{"formula": "fcc Ag", "xc": "WC", "density of states N(E) averaged over approximately EF ± 0.2 eV [states/eV per atom]": 0.270, "mean magnitude of the group velocity on the Fermi surface [10⁵ m/s]": 14.02}
{"formula": "LaSb2", "sg": "Cmce", "case": "in the LaBi2 lattice", "xc": "DFT-PBEsol", "remark": "doubtful", "density of states N(E) averaged over approximately EF ± 0.4 eV [states/eV per atom]": 0.460}
{"formula": "rhombohedral V2O3", "xc": "DFT-PBE", "density of states N(E) averaged over approximately EF ± 0.2 eV [states/eV per atom]": 0.940, "max. atomic spin moment ms [μB]": 1.077, "measured": "ordered moment 1.2 μB (for V)"}
{"formula": "TiHf2S3Se3", "sg": "P3m1", "xc": "GLLB-SC", "electron effective mass m* [m_e]": 0.81}
{"formula": "cubic VSrO3", "sg": "Pm-3m", "xc": "MACE-MPA-0 (machine-learned potential)", "cell volume per atom [Å³ per atom]": 12.1, "measured": "volume 11.33 Å³/atom (diffraction)"}
{"formula": "PdCo2Fe", "sg": "P4mm", "xc": "DFT-r2SCAN", "remark": "doubtful: it includes the strain energy of another functional's geometry", "formation energy [eV atom⁻¹]": -0.03}
{"formula": "Mg3SbBi", "sg": "P3m1", "case": "-0.8% isotropic strain within the (0001) plane", "xc": "MACE-MPA-0 (machine-learned potential)", "cell volume per atom [Å³ per atom]": 27.7}
{"formula": "Co4WTi", "sg": "F-43m", "case": "+2.25% isotropic strain within the (111) plane", "xc": "EAM (force field)", "cell volume per atom [Å³ per atom]": 13.3}
{"formula": "Fe2Se3O9", "sg": "P63/m", "xc": "HSEsol", "remark": "not the ground state", "calculated band gap [eV]": 2.87}
{"formula": "ordered Na0.5Li0.5C", "sg": "C2/c", "case": "-1.5% isotropic strain within the (001) plane", "xc": "DFT-PBE", "lattice parameter a [Å]": 6.344, "lattice parameter b [Å]": 6.103, "cell parameter along the c axis [Å]": 6.213, "volumetric mass density [g/cm3]": 1.511, "avg. NN distance rNN [Å]": 1.812, "shortest Li–neighbor distance in the first coordination shell [Å]": 2.202}
{"formula": "CrFeO3", "sg": "R-3", "xc": "DFT-PBE", "max. atomic spin moment ms [μB]": 3.763}
{"formula": "Y2CaSe4", "sg": "Fd-3m", "xc": "DFT-PBEsol", "volumetric mass density [g/cm3]": 4.242, "avg. NN distance rNN [Å]": 2.806, "lattice parameter a [Å]": 11.87, "Ca-site bond length averaged over the 4 nearest neighbours [Å]": 2.790, "measured": "Y2CaSe4 (Yb3Se4 type): density 4.47 g/cm³ (X-ray)"}
{"formula": "Mg3Sr", "sg": "P63/mmc", "xc": "DFT-PBE", "density of states N(E) averaged over approximately EF ± 0.2 eV [states/eV per atom]": 0.728}
{"formula": "ZnTe", "sg": "F-43m", "case": "+2.4% biaxial (001) strain at constant perpendicular cell length", "xc": "DFT-PBEsol", "remark": "without LO-TO splitting", "highest-frequency Γ mode without LO–TO splitting [cm-1]": 166, "measured": "unstrained ZnTe (zinc blende, F-43m): highest zone-centre phonon 177 cm⁻¹ (single crystal, 300 K, off-resonance Raman)"}
{"formula": "BeCo2Ti", "sg": "Fm-3m", "xc": "DFT-r2SCAN", "remark": "doubtful", "density of states N(E) averaged over approximately EF ± 0.2 eV [states/eV per atom]": 0.106}
{"formula": "TiN", "sg": "Fm-3m", "case": "in the ZrN lattice", "xc": "DFT-PBEsol", "K0 [GPa]": 88, "measured": "unstrained TiN (rock salt (B1), Fm-3m): bulk modulus 288 GPa"}
{"formula": "InLiTe2", "sg": "P3m1", "xc": "DFT-PBE", "cell volume per atom [Å³ per atom]": 34.4}
{"formula": "VLaO3", "sg": "Pnma", "case": "+1% biaxial (001) strain at constant perpendicular cell length", "xc": "DFT-PBEsol", "density of states N(E) averaged over approximately EF ± 0.4 eV [states/eV per atom]": 0.497, "spin polarization around the Fermi energy [%]": 97.43, "max. atomic spin moment ms [μB]": 1.731, "measured": "unstrained VLaO3 (Pnma): ordered moment 1.3 μB (for V, roughly, by neutron scattering)"}
{"formula": "Cu3Co3Fe2", "sg": "P4mm", "case": "+3.6% biaxial (001) strain at constant perpendicular cell length", "xc": "DFT-PBE", "remark": "doubtful", "strain energy per atom [meV/atom]": 28.19}
{"formula": "TaSiGe2", "sg": "R3m", "xc": "DFT-PBE", "formation energy [eV atom⁻¹]": 0.63}
{"formula": "PdCoOS", "sg": "R3m", "xc": "DFT-PBEsol", "mean magnitude of the group velocity on the Fermi surface [10⁵ m/s]": 2.601}
{"formula": "PbBaF6", "sg": "R-3m", "xc": "WC", "K0 [GPa]": 55}
{"formula": "KRbSn2O3", "sg": "R-3m", "xc": "DFT-PBE", "calculated minimum direct band gap [eV]": 0.909}
{"formula": "cubic perovskite SrNbO3", "sg": "Pm-3m", "case": "at 5 GPa", "xc": "DFT-PBEsol", "remark": "doubtful", "density of states N(E) averaged over approximately EF ± 0.2 eV [states/eV per atom]": 0.228}
{"formula": "ordered Si0.5Sn0.5", "sg": "P63mc", "xc": "GFN1-xTB (tight binding)", "K0 [GPa]": 63}
{"formula": "ordered In0.75Ga0.25Te", "sg": "I422", "case": "-0.8% [001] uniaxial strain", "xc": "optB88-vdW", "cell volume per atom [Å³ per atom]": 32.8}
{"formula": "Hf3Al3C5", "sg": "P63/mmc", "xc": "PET-MAD-S 1.6 (machine-learned potential)", "formation energy [eV atom⁻¹]": -0.75}
{"formula": "Mo2TiC3", "sg": "P-6m2", "case": "+3% isotropic strain within the (0001) plane", "xc": "SevenNet-l3i5 (machine-learned potential)", "cell volume per atom [Å³ per atom]": 10.9}
{"formula": "BiSb3Se2Te4", "sg": "Cm", "case": "-0.8% isotropic strain within the (001) plane", "xc": "MACE-MPA-0 (machine-learned potential)", "strain energy per atom [meV/atom]": 0.440, "⟨σ∥⟩ (tension positive) [GPa]": -0.264}
{"formula": "VNaKF6", "sg": "F-43m", "case": "+2% biaxial (001) strain at constant perpendicular cell length", "xc": "MACE-MPA-0 (machine-learned potential)", "strain energy per atom [meV/atom]": 2.548, "⟨σ∥⟩ (tension positive) [GPa]": 1.125}
{"formula": "Ru3W2", "sg": "R-3m", "xc": "PET-OMat-S (machine-learned potential)", "cell volume per atom [Å³ per atom]": 14.8}
{"formula": "GeSiO4", "sg": "Fmmm", "xc": "DFT-PBEsol", "calculated band gap [eV]": 4.01}